Within DFT-PBEsol, the monoclinic VHfO4(100) surface in C2/m, #12 (18.1 Å film) is found to have a surface formation energy of 1.02 J m-2.
the full-Heusler Ru2TiGe(110) surface (4.3 Å film) was studied in PET-OMAD-S (machine-learned potential), where its surface formation energy equals 2.25 J m-2.
Within DFT-PBEsol, orthorhombic MgBeGe2N4 in Ama2, #40 is found to have a calculated band gap Eg of 1.74 eV.
Within DFT-HSE06, a neutral In-on-Ga antisite (site 2 of 3) in In3Ga3AlSb7 in Cm (42-atom cell) is found to have a calculated widest DOS gap near the Fermi level EF of 0.303 eV and a calculated energy gap between occupied and unoccupied states of 0.303 eV.
the tetragonal SnPd6Te2(100) surface in I4mm, #107 (6.0 Å film) was studied in DFT-r2SCAN, where its work function φ equals 4.69 eV.
Within DD-r2SCANH, Ir_Si in 2H-SiC (4.17% Ir) is found to have a net spin magnetic moment per cell of 1 μ_B and a maximum atom-resolved spin moment of 0.308 μ_B.
Within DFT-HSE06, the trigonal ZrSc2N3(11-20) surface in P-3m1, #164 (9.5 Å film) (remark: doubtful: it includes the strain energy of another functional's geometry) is found to have a surface formation energy of 3.05 J m-2.
Within HSE12s+SOC, monoclinic InAuMgCa in C2/m, #12 is found to have a calculated band gap Eg of 0.00 eV.
rhombohedral CrInO2 in R-3m, #166 was studied in r2SCAN+rVV10, where its maximum atom-resolved spin moment equals 2.593 μ_B.
Within DFT-PBEsol, trigonal MoNbCr2N4 in P3m1, #156 is found to have an incompressibility of 360 GPa.
Within SG4, monoclinic Sr6SSe3Te2 in C2/m, #12 is found to have an enthalpy of formation of -1.88 eV atom⁻¹.
Within DFT-HSE06, In substituting for Al in YAB (YAl3B4O12) in R32 (1 in 6) is found to have a calculated widest DOS gap near the Fermi level EF of 7.103 eV and a calculated energy gap between occupied and unoccupied states of 7.103 eV. Measurements on undoped YAl3B4O12 (R32) find an optical gap of 7.5 eV (ultraviolet transmission cutoff).
Within DFT-r2SCAN, hexagonal-diamond Ge is found to have a unit-cell edge length a of 3.993 Å and a lattice parameter c of 6.600 Å. In experiments on Ge (P63/mmc), a = 3.986, c = 6.577 Å (nanostructure, synchrotron X-ray diffraction).
Within DFT-r2SCAN, the monoclinic wolframite-type WCuO4(001) surface (7.5 Å film) (remark: not the ground state) is found to have a surface formation energy of 0.97 J m-2.
A thin film exposing the (110) face of Au5Y4La (about 10 Å thick, with Ag for the outermost Au) was studied in DFT-r2SCAN, where its work function φ equals 3.27 eV.
Ga substituting for Pb in cotunnite (PbCl2) in Pnma (1 in 8) was studied in r2SCAN+rVV10, where its net spin magnetic moment per cell equals 1 μ_B and its maximum atom-resolved spin moment equals 0.274 μ_B.